Computed values

Formula, Symmetry, Functional, Result, experiment
ZrVS₃Te, P3m1, rVV10, E_f -1.02 eV/atom, -
indium phosphide, P4₂/mnm, DFT (r2SCAN), volume 27.1 Å^3/atom, InP (F-43m): volume = 25.03 Å³/atom (diffraction)